{"formula": "Cd2InN4P", "sg": "No. 31", "xc": "r2SCAN+D4", "volume [Å3/atom]": 13.3}
{"formula": "AuGaNi2", "sg": "No. 123", "case": "under biaxial strain of +1.2% in the (001) plane", "xc": "HSE06", "volume [Å3/atom]": 13.1}
{"formula": "CdO", "sg": "Fm-3m", "xc": "MACE-MPA-0 (machine-learned potential)", "volume [Å3/atom]": 13.6, "observed": "volume = 12.94 Å³/atom (diffraction)"}
{"formula": "GeSi", "sg": "No. 166", "case": "under biaxial strain of +0.75% in the (0001) plane", "xc": "WC", "volume [Å3/atom]": 21.7}
{"formula": "Cd2S2TeZn", "sg": "No. 119", "xc": "PET-OMAD-S+D3(BJ) (machine-learned potential)", "volume [Å3/atom]": 24.7}
{"formula": "TaTe4Tl3", "sg": "No. 217", "xc": "SOGGA11", "volume [Å3/atom]": 53.8}
{"formula": "Bi2Pd", "sg": "No. 12", "xc": "r2SCAN", "volume [Å3/atom]": 25.2, "observed": "Bi2Pd (I4/mmm): volume = 24.46 Å³/atom (diffraction)"}
{"formula": "K2O8PbSe2", "sg": "No. 166", "xc": "PBEsol", "volume [Å3/atom]": 15.2}
{"formula": "Ba2SrZn2", "sg": "No. 164", "xc": "AM05", "volume [Å3/atom]": 36.9}
{"formula": "AuSr2", "sg": "No. 139", "xc": "LDA", "volume [Å3/atom]": 32.7}
{"formula": "BaInPdSn2", "sg": "No. 107", "xc": "HSE06", "volume [Å3/atom]": 27.2}
{"formula": "Cs2F6GaNa", "sg": "No. 225", "xc": "GAM", "volume [Å3/atom]": 17.5}
{"formula": "Pt3Se4Te2", "sg": "C2/m", "xc": "r2SCAN+D3(BJ)", "volume [Å3/atom]": 22.2}
{"formula": "AlN2Sc", "sg": "No. 156", "case": "under biaxial strain of -2.4% in the (0001) plane", "xc": "PET-OMAD-S (machine-learned potential)", "volume [Å3/atom]": 12.0}
{"formula": "AgAuO2Sn", "sg": "No. 15", "xc": "PBEsol", "volume [Å3/atom]": 16.3}
{"formula": "CN3Ti4", "sg": "No. 139", "xc": "PBEsol", "volume [Å3/atom]": 9.4}
{"formula": "AsGa3InP3", "sg": "No. 160", "xc": "HSE06", "volume [Å3/atom]": 22.3}
{"formula": "Ge2Mo3V3", "sg": "No. 155", "xc": "HSEsol", "volume [Å3/atom]": 13.6}
{"formula": "GeSi7", "sg": "No. 215", "case": "+1.2% [111] uniaxial strain", "xc": "GFN1-xTB (tight binding)", "volume [Å3/atom]": 22.4}
{"formula": "InLi5O4", "sg": "No. 12", "xc": "WC", "volume [Å3/atom]": 11.0}
{"formula": "2H-gallium arsenide", "case": "under biaxial strain of -1.5% in the (11-20) plane", "xc": "r2SCAN", "volume [Å3/atom]": 22.3, "observed": "unstrained GaAs (F-43m): volume = 22.59 Å³/atom (diffraction)"}
{"formula": "ScIr2AgB2", "sg": "Cmmm", "xc": "PET-OMat-S (machine-learned potential)", "volume [Å3/atom]": 13.8}
{"formula": "LaMg3", "sg": "No. 221", "xc": "PBEsol", "volume [Å3/atom]": 27.2, "observed": "LaMg3 (Fm-3m): volume = 26.16 Å³/atom (diffraction)"}
{"formula": "GaInSeY2", "sg": "No. 8", "xc": "PBEsol", "volume [Å3/atom]": 23.2}